Formula & Space group & Case & experiment & Functional & Remark & Result \\
\hline
Cd₂Hg₂SeTe₃ & Cm & - & - & HSE & - & calculated smallest direct gap 0.248 eV \\
GeZr2O6 & P-3m1 & - & - & MACE-MPA-0 (machine-learned potential) & - & shear modulus (Hill average) 74.49 GPa; Young's modulus (Hill average) 200.6 GPa; elastic constant C11 313.8 GPa; elastic constant C12 161.9 GPa; elastic constant C13 185.9 GPa; elastic constant C33 269.4 GPa \\
RuFe & Pm3̄m & - & - & GGA-PBE & - & volume 13.0 Å³ per atom \\
InAlO₂ & R3̄m & - & - & GGA-PBEsol & - & energy of formation -2.07 eV per atom \\
Nowotny–Juza LiMgAs & - & - & - & HSE06@PBE & - & calculated smallest direct gap 2.350 eV \\
LiCuB₂C₂ & P3̄m1 & - & - & r²SCAN & - & volume 7.8 Å³ per atom \\
LaLuCO & R3m & +1.5% uniaxial strain along [0001] & - & GGA-PBEsol & - & lowest optical phonon at the zone centre (negative if imaginary) -79.50 cm⁻¹ \\
LaRu₃Si₂ & P6/mmm & - & LaRu3Si2 (P63/m): volume 16.55 Å³/atom (diffraction) & PET-MAD-S 1.6 (machine-learned potential) & - & volume 16.7 Å³ per atom \\
Ga₃AlN₄ & P3m1 & -2.25% uniaxial strain parallel to [0001] & - & GFN1-xTB (tight binding) & - & energy relative to the unstrained cell 3.610 meV/atom; uniaxial stress, positive in tension -4.013 GPa \\
Mo₃ReS₈ & Pmm2 & - & - & PBE+D3(BJ) & - & lattice constant a 3.134 Å; lattice constant b 12.05 Å; lattice constant c 5.450 Å; density 5.896 g/cm³; mean distance to the nearest neighbour 2.392 Å; shortest distance from Mo to its first shell of neighbours 2.397 Å \\
Sr₂InTaO₆ & P2₁/c & - & - & DFT-LDA & doubtful: it includes the strain energy of another functional's geometry & energy relative to the C2/m structure -5.51 meV/atom \\
Al4PAs3 & Pmm2 & +3% biaxial strain in the (001) plane & - & GGA-PBEsol & without LO-TO splitting & top optical phonon 398 cm⁻¹ \\
GaAlP₂ & P4̄m2 & - & - & GGA-PBE & - & volume 20.9 Å³ per atom \\
Ge₃Si₇ & Cm & (100) biaxial strain, ε∥ = +2%, ε⊥ = 0 & - & DFT-LDA & - & mean electron mass 0.25 electron masses \\
Ca₃BN₂Br₃ & R32 & (0001) biaxial strain, ε∥ = +3%, ε⊥ = 0 & - & r²SCAN & - & energy relative to the unstrained cell 7.297 meV/atom; mean in-plane stress, positive in tension 1.557 GPa \\
RuOs & Cmmm & - & - & GGA-PBE & - & density of states within about 0.2 eV of the Fermi level 1.356 states/eV per atom; mean Fermi velocity 4.981 10⁵ m/s; spin polarisation near the Fermi level 10.01 %; largest spin moment on one atom 0.642 μB \\
L10 FePd & - & opposite spins on successive (110) layers & - & GGA-PBE & doubtful & density of states within about 0.4 eV of the Fermi level 1.540 states/eV per atom \\
GaAlO3 & Cm & -2% biaxial strain in the (010) plane & - & DFT-LDA & - & mean electron mass 0.31 electron masses \\
Sb2Se2Te & R-3m & -0.5% uniaxial strain along [1-100] & - & HSE06@PBE & - & calculated smallest direct gap 0.442 eV \\
Hf₃ZrS₈ & P4̄m2 & - & - & vdW-DF-C09 & - & calculated smallest direct gap 0.605 eV \\
PtPdSi₂ & Pmn2₁ & (001) biaxial strain, ε∥ = +1.6%, ε⊥ = 0 & - & DFT-LDA & - & mean distance to the nearest neighbour 2.427 Å; shortest distance from Pt to its first shell of neighbours 2.437 Å; longest distance from Pt to its first shell of neighbours 2.912 Å \\
Al₃PAs₂ & Imm2 & +2% uniaxial strain parallel to [100] & - & PBEsol0 & - & calculated band gap 2.71 eV \\
FeNi₂ & I4/mmm & - & - & r²SCAN & - & lowest optical phonon at the zone centre (negative if imaginary) 183.4 cm⁻¹ \\
InAl2GaPAs3 & Pm & +1% biaxial strain in the (001) plane & - & MS2 & - & volume 23.8 Å³ per atom \\
Cu₂CoMnO₄ & I4̄m2 & (001) biaxial strain, ε = -1% & - & GGA-PBEsol & - & strain normal to the (001) plane 1.521 % \\
Sn₂HfGeAs₄ & Cm & - & - & GGA-PBE & - & mean distance from the As site to its first shell of neighbours 2.620 Å \\
InB₄As₅ & R3m & - & - & r²SCAN & - & density of states within about 0.2 eV of the Fermi level 0.205 states/eV per atom \\
MoVN₂ & Pmm2 & - & - & PET-OMat-S (machine-learned potential) & - & energy of formation -0.85 eV per atom \\
CdHgBr₂I₂ & P4̄m2 & - & - & PBE+D3(BJ) & - & mean electron mass 0.26 electron masses \\
Mn₂FeNi₃ & Pmmm & -2% uniaxial strain parallel to [100] & - & MEAM (force field) & - & volume 11.5 Å³ per atom \\
Mg₂CdZn₃O₆ & P3m1 & (112̄0) biaxial strain, ε∥ = +2%, ε⊥ = 0 & - & GGA-PBE & - & hole mass (harmonic mean over directions) 1.175 m_e; energy relative to the unstrained cell 8.497 meV/atom; mean in-plane stress, positive in tension 6.493 GPa \\
InAlO₃ & Cm & (001) biaxial strain, ε = -1% & - & GGA-PBEsol & - & lattice constant a 11.94 Å; lattice constant b 3.109 Å; lattice constant c 5.946 Å; density 5.742 g/cm³; mean distance to the nearest neighbour 1.899 Å; shortest distance from O to its first shell of neighbours 1.778 Å \\